Calculated properties

According to GW (G0W0 from r2SCAN), BiS2 [C2/m] (+0.8% uniaxial strain along [001]) has a calculated minimum direct band gap of 1.822 eV.

According to r2SCAN+SOC, fct FePt (+3% shear strain between [110] and [001]) has a net magnetization of 1.76 μB/atom. When unstrained FePt (P4/mmm) is measured, the net moment is 1.7 μB/atom.

According to PBEsol, Cs3Rb2AuSbAs [R3m, rhombohedral] has a volume per atom of 39.2 Å3/atom.

At the r2SCAN-L level, Zr6CuSn [Pm-3] shows an electronic density of states near the Fermi level (within about 0.2 eV) of 0.735 states/eV per atom.

At the HLE16 level, RbKSrCr2O8 [R3m, rhombohedral] (+3% biaxial strain in the (0001) plane) (remark: doubtful) shows a directional harmonic mean hole mass ⟨1/m_h*⟩⁻¹ of 5.023 m₀.

At the r2SCAN level, K3O4F [I4/mmm, tetragonal] shows a volume per atom of 17.2 Å3/atom.

According to HSE06+BSE, Pb2ZnF6 [I4/mmm] has an E_B of the lowest-lying direct exciton of 0.656 eV, a reflectivity at 589 nm of 9.840 % and an index of refraction at 589 nm of 1.914.

According to OFR2, the Cr-Fe compound Cr3Fe [Pm-3n, cubic] (remark: doubtful) has a calculated band gap of 0.00 eV.